Task: estimate the DFT-PBEsol result for Fe2CaPAs (space group I4mm).
Answer: cell volume per atom 14.8 Å^3/atom

Q: What does PET-OMAD-S (machine-learned potential) give for Sn2NaAs2 (space group R-3m)?
A: The cell volume per atom is 25.5 Å^3/atom.
When it is measured, the volume is 25.55 Å³/atom (diffraction).

Task: estimate the PET-MAD-S 1.6 (machine-learned potential) result for InAl3P2As2 (space group R3m) (-2.25% biaxial strain in the (0001) plane).
Answer: cell volume per atom 22.2 Å^3/atom

Task: estimate the WC result for YGa2N3 (space group P-3m1).
Answer: cell volume per atom 11.1 Å^3/atom

Q: What does DFT-PBEsol give for Ni2BaAs2 (space group C2/m) (-0.8% biaxial strain parallel to (001))?
A: The cell volume per atom is 19.1 Å^3/atom.

Q: What does AM05 give for orthorhombic tridymite (silica) (space group C2221) (+1.6% strain applied along the [100] axis)?
A: The cell volume per atom is 14.2 Å^3/atom.
When unstrained SiO2 (C2221) is measured, the volume is 15.08 Å³/atom (diffraction).

Q: What does MEAM (force field) give for FePd3 (space group Pmmn)?
A: The cell volume per atom is 14.3 Å^3/atom.

Q: What does DFT-PBEsol give for Pd6ZrCaB (space group P4mm)?
A: The cell volume per atom is 15.4 Å^3/atom.

Task: estimate the PBE+U result for Eu3Nd2Sb3 (space group P63/mcm).
Answer: cell volume per atom 33.2 Å^3/atom

Task: estimate the PET-OMAD-S+D3(BJ) (machine-learned potential) result for ordered Na0.5Li0.5NbO3 (space group R3) (+0.8% biaxial strain parallel to (11-20)).
Answer: cell volume per atom 11.2 Å^3/atom

Q: What does PET-OMat-S (machine-learned potential) give for SiGe3 (space group P-4m2)?
A: The cell volume per atom is 22.9 Å^3/atom.

Q: What does DFT-r2SCAN give for Hf4Ni7Ge6 (space group Im-3m)?
A: The cell volume per atom is 14.2 Å^3/atom.

Q: What does PET-MAD-S 1.6 (machine-learned potential) give for Si4CGe3 (space group Pm) (+1.2% uniaxial strain along [001])?
A: The cell volume per atom is 18.6 Å^3/atom.

Q: What does DFT (LDA) give for AlIn2AsSb2 (space group P3m1) (+1% biaxial strain parallel to (0001))?
A: The cell volume per atom is 30.3 Å^3/atom.

Task: estimate the DFT-PBE result for WNbO4 (space group Cmmm) (+1.6% biaxial strain parallel to (001)).
Answer: cell volume per atom 11.9 Å^3/atom

Task: estimate the DFT-PBE result for wakefieldite (cerium vanadate) (-0.8% biaxial strain parallel to (100)).
Answer: cell volume per atom 14.5 Å^3/atom
As measured, unstrained CeVO4 (I41/amd) has a volume of 14.62 Å³/atom (diffraction).